Calculated properties

Formula  Space group  System  Method  Atomic volume [Å3/atom]  measured
RbB$_4$N$_4$  P$\bar{6}$m2  -  r²SCAN  20  -
LiSc$_7$B$_8$O$_4$  P$\bar{3}$m1  -  r²SCAN  10  -
Be$_3$As$_2$  Ia$\bar{3}$  -  r²SCAN  15  -
K$_2$ThCl$_6$  Cmcm  spin polarisation off  r²SCAN+rVV10  27  -
NiS  P4$_2$/mmc  spin polarisation off  r²SCAN  16  NiS (R3m): volume 14.02 Å³/atom (diffraction)
Ca$_3$PbS$_4$  I4/mmm  -  r²SCAN+rVV10  24  -
MgGa$_2$SnAs$_4$  I$\bar{4}$  -  r²SCAN+rVV10  25  -
RuRh$_3$  R$\bar{3}$m  -  GGA-PBEsol  13  -
La$_4$In$_2$O$_9$  P2$_1$/c  -  r²SCAN  18  -
BiSbAs  P$\bar{3}$m1  -  r²SCAN+rVV10  29  -
BiScS$_3$  P2$_1$/m  -  r²SCAN+rVV10  24  -
Cs$_3$MoO$_4$  Pnma  -  r²SCAN+U  24  -
TiTa$_2$W$_2$N$_3$  I4/mmm  -  r²SCAN  12  -
YAgGeTe3  R3m  -  r²SCAN  31  -
LaMg$_{12}$  I4/mmm  -  r²SCAN  24  -
ErBiO$_4$  P2/c  -  r²SCAN  13  -
Ba$_4$Ta$_6$O$_{19}$  I23  -  r²SCAN  15  -
BaCaMgWN$_4$  P2$_1$/m  -  r²SCAN  16  -
Ag$_2$CuVO$_4$  I$\bar{4}$  -  r²SCAN+rVV10  13  -
fluorite-type SrBr$_2$  -  -  r²SCAN  34  SrBr2 (P4/n): volume 32.22 Å³/atom (diffraction)
K$_4$Ba$_3$Bi$_7$O$_{21}$  P4/mmm  -  r²SCAN+rVV10  15  -
MgGa2SiN4  R-3  -  r²SCAN  16  -
Mg2HgCdS4  Pmm2  -  r²SCAN  24  -
K2PrSbS4  C2  -  r²SCAN+rVV10  27  -